* BaAuZn2Si (I4mm): PET-OMat-S (machine-learned potential) volume per atom 22.1 Å^3/atom
* ZnAl2SnO6 (P-3m1): rVV10 volume per atom 11.6 Å^3/atom
* Y10PN (P2/m): DFT-r2SCAN volume per atom 29.3 Å^3/atom
* TiMoCSi (Pmm2, #25): vdW-DF2 volume per atom 14.3 Å^3/atom
* NbRuP (F-43m, #216): PET-MAD-S 1.6 (machine-learned potential) volume per atom 17.0 Å^3/atom
* TiRu₂MoN₄ (P3m1, #156): PET-OMat-S (machine-learned potential) volume per atom 10.2 Å^3/atom
* Y₃CuNi₂ (P4/mmm, #123): MACE-MPA-0 (machine-learned potential) volume per atom 20.1 Å^3/atom
* HgGaTeI (P3m1, #156): HSE06+D3 volume per atom 33.9 Å^3/atom
* TiTe₂ (P6₃mc, #186), +3% biaxial strain in the (0001) plane: rVV10 volume per atom 29.4 Å^3/atom; vs experiment: unstrained TiTe2 (P-3m1): volume = 26.76 Å³/atom (diffraction)
* In₃Ga₂P₃Sb₂ (R3m, #160), +2% uniaxial strain along [1-100]: DFT-PBEsol volume per atom 26.9 Å^3/atom
* In₅PAsSb₃ (Imm2, #44), at 1 GPa: PET-OMAD-S (machine-learned potential) volume per atom 30.7 Å^3/atom
* bcc Ru: DFT-PBEsol volume per atom 13.7 Å^3/atom; vs experiment: Ru (P63/mmc): volume = 13.57 Å³/atom (diffraction)
* PSeCl (R3m, #160): PET-OMAD-S+D3(BJ) (machine-learned potential) volume per atom 20.6 Å^3/atom
* Cd2OTe (I-42d): SevenNet-l3i5 (machine-learned potential) volume per atom 24.7 Å^3/atom
* Nb8AsP7 (Cmm2), at 12 GPa: SevenNet-0 (machine-learned potential) volume per atom 15.5 Å^3/atom
* Ga₂AlN₃ (P-3m1, #164): DFT-PBEsol volume per atom 9.0 Å^3/atom
* CdBe₃S₃Se (Pmm2, #25): DFT-HSE06 volume per atom 17.4 Å^3/atom
* Ti2RhPtGa2 (P-6m2), +1.6% biaxial strain in the (0001) plane: DFT-HSE06 volume per atom 15.0 Å^3/atom
* In₂AlNSb₂ (P3m1, #156), at 2 GPa: r²SCAN-L volume per atom 25.3 Å^3/atom
* hexagonal BaBr₂ (P-62m, #189), -3% uniaxial strain along [1-100]: DFT-PBEsol volume per atom 32.3 Å^3/atom; vs experiment: unstrained BaBr2 (Pnma): volume = 33.90 Å³/atom (diffraction)
* Sr₂Ag₂AsPO₈ (Amm2, #38): r²SCAN+D3(BJ) volume per atom 14.4 Å^3/atom
* Ti4Nb3MoN4 (I4mm): BEEF-vdW volume per atom 12.7 Å^3/atom
* Fr₂RbBiH₃F₃ (Fmm2, #42): DFT-PBEsol volume per atom 23.3 Å^3/atom
* Hg4SiGe3Te4 (P3m1), -2.25% biaxial strain in the (0001) plane: DFT (LDA) volume per atom 24.3 Å^3/atom
* SrLa₂CSn (P4/mmm, #123): PET-OMAD-S (machine-learned potential) volume per atom 27.9 Å^3/atom
* CoSn₄ (Ccce, #68): MACE-MPA-0 (machine-learned potential) volume per atom 22.6 Å^3/atom
* C₂GeSi₂ (R-3m, #166): PET-OMAD-S (machine-learned potential) volume per atom 13.3 Å^3/atom
* half-Heusler ScRhTe: PET-MAD-S 1.6+D3(BJ) (machine-learned potential) volume per atom 20.4 Å^3/atom
* HfTiZnIn (P4mm), +1.2% biaxial strain in the (001) plane: DFT (LDA) volume per atom 17.4 Å^3/atom
* Cs₂PoBrCl₅ (I4mm, #107), +3% biaxial strain in the (100) plane: PET-MAD-S 1.6 (machine-learned potential) volume per atom 35.4 Å^3/atom
* In₅PAs₄ (I-4m2, #119): MS1 volume per atom 28.2 Å^3/atom
* Pb₃CdSe₄ (R-3m, #166): PET-MAD-S 1.6 (machine-learned potential) volume per atom 27.8 Å^3/atom